Computed values

FeNi (Pm3̄m); PBEsol; net spin moment: 1.74 μ_B/atom; vs experiment: Fe0.5Ni0.5 (alloy, Fm-3m): saturation moment per atom = 1.56 μB (single crystal, 300 K, disordered, volume magnetization)
ReMoW₂Se₈ (P3m1), pressurized to 8 GPa; r²SCAN+rVV10; net spin moment: 0.05 μ_B/atom
Co (I4/mmm); PBEsol; net spin moment: 1.72 μ_B/atom; vs experiment: Co (P63/mmc): saturation moment per atom = 1.7 μB (bulk)
Fe₃LaBa₂O₇ (Fmmm); r2SCAN; net spin moment: 0.08 μ_B/atom
Ni₅CoO₆ (P3̄m1), +1.2% (0001) biaxial strain; SCAN; net spin moment: 0.08 μ_B/atom
Zn₃Ti₂Sb₄ (P4̄3m), pressurized to 1 GPa; LDA; net spin moment: 0.19 μ_B/atom
Ni₄YTb (F4̄3m); PBEsol; net spin moment: 1.00 μ_B/atom
FeCoK₂F₇ (Imma); r2SCAN; net spin moment: 0.18 μ_B/atom
V₃Ag₂Li₄F₁₈ (C2/m); PBE+U; net spin moment: 0.11 μ_B/atom
ThCr2Si2-type LaCo2P2 (I4/mmm); PBE; net spin moment: 0.19 μ_B/atom; vs experiment: net moment = 0.184 μB/atom (at 2 K, from Arrott plots of the magnetisation, on a single crystal)
Fe₂BaP₂O₈ (P1̄); r2SCAN; net spin moment: 0.62 μ_B/atom
MnCo₂Fe₃ (P3̄m1); r2SCAN; net spin moment: 2.40 μ_B/atom